Simulation summary

TaLi2H5 (R-3m) was studied in DFT-PBEsol, where its phonon-limited resistivity at 300 K equals 78 μΩ cm. Within r2SCAN+rVV10, TiAgI5 (I-4) is found to have a density of 4.98 g/cm³, an energy above competing phases of 75 meV/atom and a cohesive energy of 2.80 eV/atom. Pr2CuIn (Fm-3m) was studied in DFT-r2SCAN, where its density equals 7.02 g/cm³ and its states at Fermi level equals 0.905 per eV per atom. TlBiTe2 (thallium bismuth telluride) (R-3m) was studied in r2SCAN+rVV10, where its density equals 8.00 g/cm³, its energy above competing phases equals -36 meV/atom and its cohesive energy equals 2.82 eV/atom. In experiments on it, the density is 8.15 g/cm³ (X-ray density). Within DFT-r2SCAN, InSb2Te (R-3m) is found to have a volume of 35 Å³/atom. Within DFT-HSE06, Cs2TlSbCl6 (Fm-3m) is found to have a net moment of 0.0 μB/atom. Li2SnGeO4 (I-42m) was studied in DFT-r2SCAN, where its volume equals 12 Å³/atom. LuCoP (P-6m2) was studied in DFT-PBE, where its volume equals 16 Å³/atom. K2Te3 (Immm) was studied in r2SCAN+rVV10, where its net moment equals 0.0 μB/atom. Within phonons alone in r2SCAN, at 300 K, Ag2CaGe2 (I4/mmm) is found to have a mean free path of electrons at 300 K in r2SCAN of 13.9 nm. β-bismuth monoiodide was studied in DFT-HSE06, where its computed least direct gap equals 1.24 eV. In the lab, it shows a band gap of 0.14 eV (ARPES on cleaved). ThLa3 (I4/mcm) was studied in r2SCAN+rVV10, where its density equals 7.87 g/cm³ and its cohesive energy equals 4.71 eV/atom. HfLuLiTe4 (P2/m) was studied in DFT-r2SCAN, where its energy of formation equals -1.2 eV/atom. Within r2SCAN+rVV10, RbCd4Bi2As (R-3m) is found to have a volume of 31 Å³/atom. Within DFT-r2SCAN, BaNdO4B (Pm) is found to have a largest longitudinal piezoelectric stress coefficient of 1.52 C/m², a largest longitudinal piezoelectric strain coefficient of 19.7 pC/N, a largest longitudinal piezoelectric voltage coefficient of 72.1 mV m/N, a largest piezoelectric shear coefficient of 34.4 pC/N, a hydrostatic piezoelectric coefficient of 0.3 pC/N and a largest coupling of a longitudinal thickness vibration of 6.3 %. VMnTl2I6 (R-3) was studied in r2SCAN+U, where its net moment equals 0.8 μB/atom. Within a learned potential, on a structure that the potential relaxed and DFT didn't, Tc8Li4H3 (P-3m1) is found to have a volume by a learned potential, on a structure that it relaxed and DFT didn't of 11.67 Å³ per atom, a formation energy by a learned potential, on a structure that it relaxed and DFT didn't of -0.121 eV per atom and an energy above rivals by a learned potential, on a structure that it relaxed and DFT didn't of 70 meV per atom. CaB3C2N (Amm2) was studied in a calculation of effective masses (r2SCAN on HSE06's structure, without spin-orbit coupling), where its hole mass in the lightest direction equals 0.28 mₑ, its hole mass in the heaviest direction equals 1.46 mₑ, its holes' distance to the next band at their edge equals 0.81 eV, its electrons' least distance to the next band, among the states near their edge equals 0.91 eV, its holes' least distance to the next band, among the states near their edge equals 0.71 eV and its mean mass of the heavier carrier in r2SCAN equals 0.57 mₑ. Within r2SCAN+rVV10, PbBi6O4(PO4)4 (P-1) is found to have a computed least direct gap of 4.05 eV. Within DFT-r2SCAN, La4Ac2O6Te3 (Immm) is found to have an energy of formation of -3.3 eV/atom. NaTlSe (P4/nmm) was studied in r2SCAN, of the electrons alone, at long wavelengths, where its refractive index equals 2.723 and its birefringence equals 0.142. RbNaI2 (R-3m) was studied in a fit to the RPA's screening (on r2SCAN's bands), where its inverse range of the screening equals 1.12 Å⁻¹. Within vdW-DF3-opt2, Na2Rb (P4/nmm) is found to have a density of 1.39 g/cm³, an energy above competing phases of 39 meV/atom and a states at Fermi level of 0.66 per eV per atom. AgNaSe (Cmcm) was studied in r2SCAN+rVV10, where its density equals 5.22 g/cm³ and its cohesive energy equals 3.00 eV/atom.